DFT results

Task: estimate the r²SCAN+U+rVV10 result for gold titanium fluoride (AuTiF6) in C2/m, No. 12.
Answer: ∂E_g/∂p -8.2 meV/GPa, calculated ∂E_g/∂(ln V) 0.24 eV, calculated dE_g^dir/d ln V 0.00 eV, normalized volume derivative of the magnetic moment, (V/M)(dM/dV) 0.08 and bulk modulus under hydrostatic loading 29.5 GPa

Q: What does r²SCAN+U give for V3O3(PO4) in R3m, No. 160?
A: The ∂E_g/∂p is -0.9 meV/GPa, the calculated ∂E_g/∂(ln V) is 0.13 eV, the calculated dE_g^dir/d ln V is 1.62 eV, the normalized volume derivative of the magnetic moment, (V/M)(dM/dV) is 0.16 and the bulk modulus under hydrostatic loading is 152 GPa.

Q: What does r²SCAN+rVV10 give for barium samarium indium sulfide (Ba3SmInS6) in R-3c, No. 167 (remark: 4f levels left out)?
A: The ∂E_g/∂p is 56.5 meV/GPa, the calculated ∂E_g/∂(ln V) is -3.06 eV, the calculated dE_g^dir/d ln V is -3.08 eV and the bulk modulus under hydrostatic loading is 54.2 GPa.

Q: What does DFT (r2SCAN) give for rubidium silver selenide (RbAg3Se2) in C2/m, No. 12?
A: The ∂E_g/∂p is 2.6 meV/GPa, the calculated ∂E_g/∂(ln V) is -0.08 eV, the calculated dE_g^dir/d ln V is -0.55 eV and the bulk modulus under hydrostatic loading is 32.0 GPa.

Q: What does r²SCAN+U+rVV10 give for ruthenium vanadium chloride (RuVCl6) in P31m, No. 157?
A: The ∂E_g/∂p is -89.0 meV/GPa, the calculated ∂E_g/∂(ln V) is 1.33 eV, the calculated dE_g^dir/d ln V is 1.46 eV, the normalized volume derivative of the magnetic moment, (V/M)(dM/dV) is 0.15 and the bulk modulus under hydrostatic loading is 15.0 GPa.

Task: estimate the r²SCAN+rVV10 result for PbS in P21/m.
Answer: ∂E_g/∂p -130 meV/GPa, calculated ∂E_g/∂(ln V) 3.36 eV, calculated dE_g^dir/d ln V 3.08 eV and bulk modulus under hydrostatic loading 25.9 GPa
Experimentally, PbS (Fm-3m) has a pressure slope of the gap of -91.5 meV/GPa (conduction minimum at L). Experimentally, PbS (alpha, rock salt (B1), Fm-3m) has a bulk modulus of 51 GPa (angle-dispersive powder XRD in DAC).

Q: What does DFT (r2SCAN) give for CaSO4 in P6_222, No. 180?
A: The ∂E_g/∂p is 62.2 meV/GPa, the calculated ∂E_g/∂(ln V) is -4.07 eV, the calculated dE_g^dir/d ln V is -4.07 eV and the bulk modulus under hydrostatic loading is 65.5 GPa.
Experiment gives CaSO4 (anhydrite, Cmcm) a bulk modulus of 56 GPa.

Task: estimate the r²SCAN+rVV10 result for indium zirconium fluoride (In3ZrF7) in P1, No. 1.
Answer: ∂E_g/∂p -191 meV/GPa, calculated ∂E_g/∂(ln V) 4.00 eV, calculated dE_g^dir/d ln V 3.91 eV and bulk modulus under hydrostatic loading 21.0 GPa